Simulation summary

We ran HSE06 on RaI2Br2 (P1) (remark: doubtful: it includes the strain energy of another functional's geometry) and found that its mixing energy relative to RaI4 and RaBr4 in the P-1 structure is -13.79 meV atom⁻¹.
When a sheet of TiCrCl6 is calculated with r2SCAN, the valence band maximum below the vacuum level is 5.77 eV.
When Pd substituting for Pb in rock-salt PbSe (Fm-3m) (1 in 16) is calculated with SOGGA (remark: doubtful: it includes the strain energy of another functional's geometry), the ΔE_sub is 2.12 eV.
When a neutral Cl vacancy defect (v_Cl) in Cs2AgCl (Cmcm) (supercell size: 40 atoms, reference: pure elements) is calculated with LDA (remark: doubtful: it includes the strain energy of another functional's geometry), the ΔEf is 4.49 eV.
When In3GaAl2Sb6 (P2) is calculated with DD-RSH-CAM, the computed widest band gap in the vicinity of the Fermi level is 0.786 eV and the computed occupied-unoccupied gap is 0.786 eV.
We ran PET-OMat-S+D3(BJ) (machine-learned potential) on AgIn2AsTe2 (I-4m2) and found that its volume is 31.7 Å³ per atom.
We ran evGW0@PBEsol on ordered MgMo0.25W0.75N2 (Imm2) and found that its computed electronic band gap is 1.45 eV.
We ran r2SCAN on the (010) facet of ordered PbSe0.8Te0.2 (Immm) (9.3-Å-thick slab) and found that its CBM depth below vacuum is 3.63 eV.
We ran r2SCAN on neutral B on the Ga site (B_Ga) (site 1 of 2) in Ga2Al2BAs5 (R3m) (40-atom host supercell) and found that its mean outward NN displacement Δr around the defect is -0.249 Å and its largest host-atom relaxation distance is 0.301 Å.
We ran HISS on InGa3N2As2 (Pm) and found that its density of states within about 0.4 eV of the Fermi energy is 0.053 states/eV per atom.
When the (101) facet of Mg2GeSe4 (I-42m) (15.7-Å-thick slab) is calculated with TASK, the valence band maximum below the vacuum level is 6.53 eV.
When an Au substitutional on Hg (Au_Hg) in LiHg2TlS4 (I-42m) (1 of 8 replaced) is calculated with LDA (remark: doubtful), the total spin moment per cell is 0.014 μ_B and the max. atomic spin moment ms is 0.004 μ_B.
When neutral Pt on the Mo site (Pt_Mo) in Mo2RhPt (P4/mmm) (32-atom host supercell) is calculated with HSE06, the density of states within about 0.4 eV of the Fermi energy is 0.540 states/eV per atom.
When a (001) film of Ir2Rh (about 11 Å thick, with Au for the outermost Rh) is calculated with HSEsol, the density of states within about 0.2 eV of the Fermi energy is 0.883 states/eV per atom.
We ran PBEsol on a (001) film of BaMgAg (ca. 9 Å thick, in the ordered crystal's own setting, outermost Ba sites occupied by Sr) (remark: doubtful) and found that its density of states within about 0.2 eV of the Fermi energy is 0.664 states/eV per atom.
We ran vdW-DF3-opt2 on Hf substituting for Te in α-TeO2 (P41212) (1 in 8) (remark: doubtful: it includes the strain energy of another functional's geometry) and found that its ΔE_sub is -7.34 eV.
We ran PET-MAD-S 1.6 (machine-learned potential) on AgGa3Al (P63mc) and found that its G_VRH is 11.05 GPa, its Hill Young's modulus EH is 31.50 GPa, its single-crystal elastic constant C11 is 84.68 GPa, its single-crystal elastic constant C12 is 60.79 GPa, its single-crystal elastic constant C13 is 62.41 GPa and its single-crystal elastic constant C33 is 93.99 GPa.
When scandium sesquiselenide (R-3c) is calculated with SevenNet-l3i5+D3(BJ) (machine-learned potential), the heat of formation is -1.70 eV/atom.
We ran r²SCAN+D3(BJ) on a Sb substitutional on Se (Sb_Se) (site 3 of 3) in TaPtSSe3 (P3m1) (1 of 12 replaced) and found that its unit cell dimension a is 3.558 Å, its unit-cell parameter c is 11.94 Å, its average distance from the dopant site to its 3 nearest neighbors is 2.629 Å and its atomic volume change ΔΩ/Ω0 is 0.903 %.
We ran MS-PBEl on a neutral Nb vacancy in PdNb2S6 (C2/m) (27-atom cell, from the pure elements) (remark: doubtful: it includes the strain energy of another functional's geometry) and found that its ΔEf is 6.32 eV.
When Sn substituting for Ti (site 4 of 4) in HfTi4NbN6 (Pm) (1 in 8) is calculated with HSE06, the density of states within about 0.4 eV of the Fermi energy is 0.258 states/eV per atom.
When a Re substitutional on Nb (Re_Nb) in Ba3SrNb2O9 (P-3m1) (16.7% Re substitution) is calculated with PBEsol, the total spin moment per cell is 2 μ_B.
When a Ge substitutional on N (Ge_N) in rocksaline MgMoN2 (1 of 16 replaced) is calculated with r2SCAN, the unit cell dimension a is 2.957 Å, the unit-cell parameter c is 10.76 Å, the average distance from the dopant site to its 6 nearest neighbors is 2.342 Å and the atomic volume change ΔΩ/Ω0 is 5.548 %.
When Ti4IrRh (P4/mmm) is calculated with r2SCAN, the unit cell dimension a is 3.055 Å, the unit-cell parameter c is 9.789 Å, the ρ is 8.846 g/cm³, the average distance from each atom to its closest neighbor is 2.679 Å and the separation of the closest pair of atoms is 2.677 Å.
When a Hf substitutional on U (Hf_U) in hexagonal diuranium trinitride (1 of 12 replaced) is calculated with HSE06, the total spin moment per cell is 16 μ_B and the max. atomic spin moment ms is 1.381 μ_B.
We ran r2SCAN on Hf2FeSi2 (C2/m) and found that its density of states within about 0.4 eV of the Fermi energy is 0.497 states/eV per atom.
When a neutral Pt vacancy defect (v_Pt) (5-fold site) in La2Pt3AgSn4 (P-4m2) (supercell size: 30 atoms, reference: pure elements) is calculated with PBEsol, the ΔEf is 1.67 eV.
When the (110) facet of Ir3PtAl4 (P4/mmm) (8.2-Å-thick slab) is calculated with PET-MAD-S 1.6 (machine-learned potential), the surface energy σ is 2.16 J m⁻².
We ran r2SCAN on the (11-20) facet of AlNbCN (P3m1) (4.8-Å-thick slab) and found that its electron work function is 3.44 eV.
We ran HSE06 on neutral Mn on the In site (Mn_In) in Mn2InTaO6 (R3) (40-atom host supercell) and found that its computed occupied-unoccupied gap is 2.036 eV, its total spin moment per cell is 6 μ_B and its max. atomic spin moment ms is 4.561 μ_B.
We ran HSEsol on a (101) film of Hf2Ni2Ga (ca. 12 Å thick, in the ordered crystal's own setting, outermost Ni sites occupied by Fe) and found that its magnetic moment per atom is 0.10 μB/atom.
We ran r²SCAN+rVV10 on WMoS4 (Cmm2) and found that its computed electronic band gap is 1.07 eV. Measurements on WMoS4 (alloy, P63/mmc) find a band gap of 1.4 eV (photoluminescence at ambient conditions).